Computed values

* C$_{12}$H$_{6}$O$_{2}$Br$_{4}$ in C2, monoclinic: r2SCAN+rVV10 avg. Bader vol. (C) 9.8 Å3, avg. Bader vol. (H) 5.3 Å3, avg. Bader vol. (O) 15.9 Å3, avg. Bader vol. (Br) 33.9 Å3
* Y8PtAs3Te4 in R-3m: r2SCAN+rVV10 magnetic moment per atom 0.10 Bohr magnetons per atom
* C22H30O6S2 in P-1: r2SCAN+rVV10 energy above the ground-state hull 197 meV atom⁻¹, cohesive energy E$_{c}$ 4.60 eV/atom, volumetric mass density 1.44 g/cm3
* Ag1 Al2 La2 in C2/m, monoclinic: r²SCAN n(La 5d) per atom summed over filled states 2.2, normalized first moment of the occupied La 5d projected density of states about E$_{F}$ -1.61 eV, n(La 4f) per atom summed over filled states 0.1, normalized first moment of the occupied La 4f projected density of states about E$_{F}$ -1.11 eV, n(Ag 4d) per atom summed over filled states 9.7, normalized first moment of the occupied Ag 4d projected density of states about E$_{F}$ -5.18 eV
* Al4 Sc3 in Immm, orthorhombic: r²SCAN smallest aluminum–aluminum separation d$_{min}$ 2.56 Å, minimum Sc–Al interatomic distance 2.94 Å
* TiAuZn2 in F-43m: r²SCAN DOS at E$_{F}$ with SOC 0.45 per eV per atom
* Sn3As4 in C2/m: r2SCAN+rVV10 mean imaginary dielectric constant ε₂ due to interband transitions at wavelengths of 800 to 2500 nm 24
* LaSbSe in Imm2: r2SCAN+rVV10 smallest antimony–antimony separation d$_{min}$ 2.96 Å, minimum La–Se interatomic distance 3.06 Å
* BiCuIO6 in C2/c: r²SCAN electron effective mass m$_{e}$* along the b direction 5.3 m₀, electron effective mass perpendicular to the bc plane 5.9 m₀, m$_{e}$*[001] 15 m₀
* orthorhombic perovskite NaCoF$_{3}$: HSE largest unsigned sphere-projected magnetic moment among cobalt sites 2.65 μB; vs experiment: ordered moment = 2.89 μB (for Co, 4 K, powder neutron diffraction)
* Br3 Cr1 Rb1 in P$\bar{1}$, triclinic: r2SCAN+U+rVV10 hole effective mass at 7° from the b axis 3.6 m₀, hole eff. mass (6° from ab-plane normal) 5.7 m₀, m$_{h}$* (4° from a) 26 m₀
* La5 Mg1 Sc2 in I4mm, tetragonal: r²SCAN resistivity–mean free path product along the worst axis 24.5 ×10⁻¹⁶ Ω m²